crystal & space group & theory & result & measured \\
\hline
FeK2O4 & Pnma & r²SCAN+U & K0 32 GPa & - \\
Hg2RbCs2Br7 & I4/mmm & r²SCAN+rVV10 & electric field gradient Vzz at Cs -1.57 ×10²¹ V/m²; electric field gradient asymmetry η at the cesium nucleus 0.00; magnitude of CQ(Cs) 0.130 MHz; Cs NQR frequency ν_NQR (highest line) 0.028 MHz; electric field gradient Vzz at Rb 0.50 ×10²¹ V/m²; electric field gradient asymmetry η at the rubidium nucleus 0.00 & - \\
GaMgCaBa & F-43m & DFT-r2SCAN & absorptive part of the interband relative permittivity at 0.5 eV 43; absorptive part of the interband relative permittivity at 0.75 eV 29; absorptive part of the interband relative permittivity at 1 eV 26; absorptive part of the interband relative permittivity at 1.25 eV 23; absorptive part of the interband relative permittivity at 1.5 eV 22; absorptive part of the interband relative permittivity at 2 eV 18 & - \\
W3FeCeO12 & P-1 & r²SCAN+U & volume per atom 13.4 Å^3/atom & volume = 13.14 Å³/atom (diffraction) \\
BaRhGe & P4/nmm & r²SCAN+rVV10 & color coordinate L* 67; color coordinate a* 11; b* (CIELAB color) 0.00; chroma C* 11 & - \\
C10H20F2N2O2Si2 & P21/c & r²SCAN+rVV10 shifted to the HSE06 gap & threshold energy for direct absorption of 1 per micrometer 6.32 eV; calculated optical absorption onset relative to Eg 0.07 eV; threshold energy for direct absorption of 10 per micrometer 6.34 eV; linear absorption coefficient (direct transitions, 589 nm) 0.00 per μm; theoretical maximum power conversion efficiency of a 0.5 μm thick solar cell from direct absorption 0.0 % & - \\
Al2FeMn & P4/mmm & DFT-r2SCAN & color coordinate L* 77; color coordinate a* -3; b* (CIELAB color) 3; chroma C* 4 & - \\
K2PtRh2Se6 & C2/m & r²SCAN+rVV10 & hull distance 9 meV per atom; energy of cohesion 4.03 eV atom⁻¹; density 5.88 g cm⁻³; ΔHf (incl. SOC) -0.765 eV atom⁻¹ & - \\